DFT results

Q: What does HSE give for rock-salt scandium(III) nitride (+4.5% strain along the [111] axis, no transverse cell relaxation) (remark: without LO-TO splitting)?
A: The highest phonon wavenumber at q = 0 (without LO–TO splitting) is 264 cm^-1.
As measured, ScN (Fm-3m) has a highest zone-centre phonon of 340.7 cm⁻¹ (film, spectroscopic ellipsometry).

Q: What does HSE give for hexagonal Ge2Ni6Si [P-62m, hexagonal]?
A: The electronic density of states near the Fermi level (within about 0.2 eV) is 0.205 states/eV per atom.

Task: estimate the TASK result for WSnS4 [P-6m2].
Answer: electron effective mass m* 0.62 mₑ

Task: estimate the rev-vdW-DF2 result for tetragonal Cl5Rb2STa [I4mm, tetragonal] (remark: without LO-TO splitting).
Answer: highest phonon wavenumber at q = 0 (without LO–TO splitting) 464 cm^-1